Simulation summary

PBEsol run on rutile ZnF2, at 4 gigapascals finished: V/N = 11.2 Å^3/atom [observed: ZnF2 (P42/mnm) at ambient pressure: volume 11.56 Å³/atom (diffraction)]
PBEsol run on Hg4Se3S (P-43m) finished: V/N = 28.1 Å^3/atom
LDA run on NiAs-type CuSn, uniaxial strain ∥ [0001]: +1% finished: V/N = 17.8 Å^3/atom [observed: unstrained CuSn (P63/mmc): volume 19.33 Å³/atom (diffraction)]
PBEsol run on Li3Au (Fm-3m), -3% uniaxial strain along [001] finished: V/N = 15.0 Å^3/atom [observed: unstrained Li3Au (Fm-3m): volume 15.64 Å³/atom (diffraction)]
PBEsol run on WSiC2 (P-4m2) finished: V/N = 11.6 Å^3/atom
r2SCAN run on rock-salt CaO (Fm-3m) finished: V/N = 13.9 Å^3/atom [observed: volume 13.95 Å³/atom (298 K, diffraction)]
r2SCAN run on ZnCdSeTe (Pmm2) finished: V/N = 28.4 Å^3/atom
AM05 run on TlCd (P4/mmm) finished: V/N = 25.4 Å^3/atom
r2SCAN run on Ba7Sr intermetallic (Fm-3m) finished: V/N = 65.5 Å^3/atom
PW91 run on VW intermetallic (Pm-3m) finished: V/N = 14.7 Å^3/atom
MACE-MPA-0 (machine-learned potential) run on Zr2HfN3 (P-3m1) finished: V/N = 12.0 Å^3/atom
r2SCAN run on Zr2RuC (zirconium ruthenium carbide) (P63/mmc) finished: V/N = 15.6 Å^3/atom
EAM (force field) run on Ag3Pb intermetallic (Pm-3m) finished: V/N = 20.3 Å^3/atom
PET-OMAD-S (machine-learned potential) run on Hf3ZrN4 (hafnium zirconium nitride) (Pm-3m) finished: V/N = 11.5 Å^3/atom
EAM (force field) run on delta-Ni2Al3, uniaxial strain ∥ [0001]: +1% finished: V/N = 15.8 Å^3/atom
r2SCAN run on RbAuTe (rubidium gold telluride) (P63/mmc) finished: V/N = 33.9 Å^3/atom [observed: volume 32.81 Å³/atom (diffraction)]